Calculated properties

| Crystal | Space group | Case | experiment | Method | Remark | Result |
|---|---|---|---|---|---|---|
| ZrWMo2S8 | Pmm2 | +1% uniaxial strain along [100] | - | GFN1-xTB (tight binding) | doubtful: it relaxed to a cell whose proportions differ from the given one's by over 8% | volume per atom 18.5 Å^3/atom |
| ruthenium nitride | F-43m | - | - | PET-MAD-S 1.6 (machine-learned potential) | - | volume per atom 11.6 Å^3/atom |
| cubic perovskite lead metastannate | - | - | - | DFT-PBEsol | - | bulk modulus K 141 GPa |
| Co4NbTi | F-43m | under biaxial strain of -1.5% in the (001) plane | - | DFT-PBE | - | calculated VBM–CBM gap 0.00 eV |
| 3R-TaS2 | R3m | - | TaS2 (Fmm2): volume 35.06 Å³/atom (diffraction) | PBE+rVV10L | - | volume per atom 19.7 Å^3/atom |
| A15 IrNb3 | - | - | - | PET-MAD-S 1.6 (machine-learned potential) | without LO-TO splitting | highest optical phonon frequency at Γ 275 cm^-1 |
| GaBiO3 | P63/mmc | - | - | DFT-PBEsol | - | volume per atom 13.5 Å^3/atom |
| MoReS2Te2 | P3m1 | - | - | LAK | doubtful: it includes the strain energy of another functional's geometry | E_f -0.21 eV atom⁻¹ |
| GaSn2N | P63/mmc | - | - | PET-OMAD-S (machine-learned potential) | - | bulk modulus K 60 GPa |
| SnGe9 | Imm2 | - | - | PBE+SOC | - | average DOS within approximately ±0.2 eV of the Fermi level 0.027 states/eV per atom |
| Fe4Co5Ni | P4/mmm | - | - | DFT (r2SCAN) | - | unit-cell edge length a 2.829 Å; unit-cell parameter c 14.06 Å; ρ 8.512 g/cm³; mean nearest-neighbour (NN) spacing 2.432 Å; shortest center-to-vertex distance in the Co coordination polyhedron 2.413 Å; longest Co bond length in the first coordination shell 2.829 Å |
| Co3Ge2 | P-6m2 | uniaxial strain ∥ [0001]: -1.5% | - | DFT (LDA) | - | total magnetic moment per atom 0.31 Bohr magnetons per atom |
| AlLiC | P63/mmc | - | - | DFT-PBE | without LO-TO splitting | highest optical phonon frequency at Γ 739 cm^-1 |
| ZnCd2SeTe2 | Imm2 | +3% equibiaxial strain in (100), other strain components zero | - | DFT (r2SCAN) | - | hole effective mass (harmonic mean over directions) 0.194 m0; energy difference ΔE with respect to the unstrained lattice 16.64 meV per atom; average of the two in-plane principal stresses (tension taken as positive) 2.868 GPa |
| BiInS3 | P21/m | - | BiInS3 (Pnma): band gap 1.3 eV (film, 500 nm, optical absorption) | PBE0@PBE | - | calculated min. direct gap 2.883 eV |
| La2CoTiS6 | P4/mmm | - | - | MACE-MPA-0 (machine-learned potential) | - | E_f -1.33 eV atom⁻¹ |
| HfFe2SrO6 | R3 | under biaxial strain of +2% in the (0001) plane | - | DFT-PBE | - | total magnetic moment per atom 0.00 Bohr magnetons per atom |
| Sc2OSeTe | R3m | - | - | PBE+D3(BJ) | - | E_f -2.00 eV atom⁻¹ |
| HfZrPb2O6 | Pmm2 | - | - | DFT-PBEsol | - | volume per atom 14.2 Å^3/atom |
| Al4PAs2Sb | Pmm2 | uniaxial strain ∥ [100]: +1.6% | - | DFT-PBE | - | volume per atom 24.5 Å^3/atom |
| ZrSnS4 | P-4m2 | - | - | DFT-PBEsol | - | E_f -0.82 eV atom⁻¹ |
| Ag2Na3 | P4/mmm | - | - | DFT-PBE | - | average DOS within approximately ±0.2 eV of the Fermi level 0.287 states/eV per atom |
| antiperovskite Sc3BIn | Pm-3m | - | - | DFT-PBE | - | bulk modulus K 78 GPa |
| Ag3CuIn4 | Pmm2 | +0.75% biaxial strain in the (001) plane | - | PET-OMat-S (machine-learned potential) | - | volume per atom 20.9 Å^3/atom |